Computed values

- Fe2TeS6 (#136), at 15 GPa: DFT-PBEsol mean atomic volume 15.8 Å^3/atom
- TiWNiCu intermetallic (#6): DFT-r2SCAN mean atomic volume 13.6 Å^3/atom
- Ba4AsSe3 (#221): DFT-PBEsol mean atomic volume 35.2 Å^3/atom
- Ba3Pb5O8 (I4mm): DFT-PBEsol mean atomic volume 19.5 Å^3/atom
- alpha-PbO2-type SnO2 (Pbcn), -1.2% uniaxial strain along [001]: SevenNet-l3i5 (machine-learned potential) mean atomic volume 12.3 Å^3/atom; vs experimental value: unstrained SnO2 (P42/mnm): volume 11.91 Å³/atom (diffraction)
- MnNi6Ga intermetallic (#123), -2.4% uniaxial strain along [001]: DFT-PBEsol mean atomic volume 10.8 Å^3/atom
- W2Ta3Ni intermetallic (#123): DFT-PBEsol mean atomic volume 15.7 Å^3/atom
- ZrPdSi (P-62m): DFT-PBEsol mean atomic volume 16.1 Å^3/atom
- Ti3NbMn4 intermetallic (#69): PET-OMat-S (machine-learned potential) mean atomic volume 13.6 Å^3/atom
- PbMgSn2SeS3 (#8): DFT-PBEsol mean atomic volume 23.7 Å^3/atom
- strontium lutetium hafnium oxide (SrLu2HfO6) (#148), +2% biaxial strain in the (0001) plane: PET-OMat-S (machine-learned potential) mean atomic volume 15.5 Å^3/atom
- Mn2Fe2Ge2N (C2/m): DFT-PBEsol mean atomic volume 10.9 Å^3/atom
- Ac2SiI2 (#164): MACE-MPA-0+D3(BJ) (machine-learned potential) mean atomic volume 37.6 Å^3/atom
- ZrPt5Co2 intermetallic (#139), spins ferromagnetic: DFT-HSE06 mean atomic volume 15.2 Å^3/atom
- Cd5S4Se (#87): TM mean atomic volume 20.5 Å^3/atom
- Al4Si2SeS (#39): DFT-HSE06 mean atomic volume 22.5 Å^3/atom